DFT results

[MS1] Pb2NaK2Cl8 in P-1: calculated band gap = 0.00 eV
[rev-vdW-DF2] SnSSe in P2/m: calculated band gap = 0.55 eV; vs experiment: SnSSe (alloy, P-3m1): band gap 1.59 eV (nanostructure, diffuse reflectance)
[hybrid DFT (HSE06)] Mg2AgGaSe4 in I-42m: calculated band gap = 2.53 eV
[hybrid DFT (HSE06)] Na2CsF3 in Immm, (010) face, 4.6 Å thin film: calculated band gap = 6.94 eV
[HSE06+D3(BJ)] SnTiSe4 in C2/m, two-dimensional (2D) nanosheet, N = 2 layers: calculated band gap = 0.00 eV
[PBEsol+DMFT] ZrW2MoN2 in P4mm: calculated band gap = 0.00 eV
[hybrid DFT (HSE06)] CaSr6Ba2 in C2/m, (110) face, 10.8 Å thin film: calculated band gap = 0.00 eV
[HISS+SOC] Ga3As2Sb in Cmc2_1, (110) face, 12.1 Å thin film: calculated band gap = 1.65 eV